compound	space group	system	measured	functional	remark	result
Pd3PtAl3Ge	No. 146	(0001)-plane biaxial strain: +0.8%	-	PET-OMAD-S (machine-learned potential)	-	energy relative to the unstrained cell 1.372 meV/atom; mean in-plane stress, positive in tension 1.889 GPa
cubic Ag2O	-	-	band gap = 1.2 eV (300 K)	HSE06 hybrid DFT	-	calculated band gap 1.18 eV
cubic perovskite LaAlO3	-	(111)-plane biaxial strain: +1%	-	PET-OMat-S (machine-learned potential)	-	lowest optical phonon at the zone centre (negative if imaginary) 117.4 cm⁻¹
ZnSiPAs	No. 160	(0001)-plane biaxial strain: -1%	-	DFT (PBE)	-	calculated band gap 0.00 eV
LaNbO4	No. 115	keeping the LuNbO4 lattice	unstrained LaNbO4 (monoclinic fergusonite, C2/c): band gap = 4.35 eV (powder, UV-vis diffuse reflectance)	DFT (PBE)	-	calculated band gap 1.02 eV
As	Cmce	+3% uniaxial strain along [001], other dimensions held	-	PBE+D3(BJ)	-	lowest optical phonon at the zone centre (negative if imaginary) 20.49 cm⁻¹
ZnSeO4	P2/c	-	-	DFT (PBEsol)	doubtful: the gap is so narrow that the bands may be inverted	hole mass (harmonic mean over directions) 1.291 m_e
Sc3AlN4	Pmmm	-	-	DFT (PBEsol)	-	shear modulus (Hill average) 164.2 GPa; Young's modulus (Hill average) 394.4 GPa; Poisson's ratio (Hill average) 0.201; longitudinal speed of sound in a polycrystal 10.10 km/s; transverse speed of sound in a polycrystal 6.178 km/s
W2B	No. 140	-3% equibiaxial strain in (001), other strain components zero	-	DFT (PBE)	-	mean distance to the nearest neighbour 2.339 Å; shortest distance from B to its first shell of neighbours 2.339 Å; longest distance from B to its first shell of neighbours 2.393 Å
SnS	-	free-standing 2D crystal, strained +0.75% along both in-plane axes	-	BLYP	-	electron affinity 2.76 eV
Mo4SSe6Te	No. 6	[010] axis strained uniaxially by +1.5%	-	SevenNet-l3i5+D3(BJ) (machine-learned potential)	-	energy relative to the unstrained cell 1.402 meV/atom; uniaxial stress, positive in tension 1.452 GPa
In6As5Sb	No. 6	sheared by +1.5% between the [010] and [100] axes	-	PET-MAD-S 1.6 (machine-learned potential)	-	energy relative to the unstrained cell 0.517 meV/atom; shear stress 0.384 GPa
RbCd4As3	No. 166	+2% equibiaxial strain in (0001), other strain components zero	-	PET-OMat-S (machine-learned potential)	-	energy relative to the unstrained cell 6.065 meV/atom; mean in-plane stress, positive in tension 1.638 GPa
BN	No. 42	[010] axis strained uniaxially by -2%	-	vdW-DF-cx	-	lowest optical phonon at the zone centre (negative if imaginary) 701.8 cm⁻¹
oldhamite (CaS)	-	-	-	DFT (PBEsol)	-	mean electron effective mass 0.41 electron masses
Zn3S2Se	P3m1	-2.4% biaxial strain in the (11-20) plane	-	PBE+D3(BJ)	-	volume 20.0 Å³ per atom
Sr3PbTi2O9	No. 164	-	-	MACE-MPA-0 (machine-learned potential)	-	formation energy -2.77 eV per atom
NiPt	No. 166	[0001] axis strained uniaxially by +2.4%	unstrained Pt0.5Ni0.5 (alloy, disordered fcc, Fm-3m): band gap = 0 eV (a metal, no gap)	DFT-LDA	-	calculated band gap 0.00 eV
K2SeBr6	No. 225	-	volume = 30.91 Å³/atom (diffraction)	MACE-MPA-0+D3(BJ) (machine-learned potential)	-	volume 32.2 Å³ per atom
LiFeAs2O7	No. 5	keeping the LiAlAs2O7 lattice	-	DFT (PBE)	-	mean distance to the nearest neighbour 1.742 Å; mean distance from the Fe site to its 6 nearest neighbours 1.978 Å
CuAl2	No. 139	-	CuAl2 (I4/mcm): volume = 14.96 Å³/atom (diffraction)	DFT (PBE)	-	volume 14.7 Å³ per atom
wurtzite ZnTe	P63mc	-	ZnTe (P63mc): band gap = 2.3 eV (nanostructure, micro-photoluminescence of single nanowires at room temperature)	DFT (PBEsol)	-	calculated smallest direct gap 1.289 eV
WCoSi4	No. 123	-	-	vdW-DF2	-	density of states within about 0.2 eV of the Fermi level 0.291 states/eV per atom
Ba4Zr3SnO12	No. 123	-	-	DFT (PBEsol)	-	lowest optical phonon at the zone centre (negative if imaginary) 58.87 cm⁻¹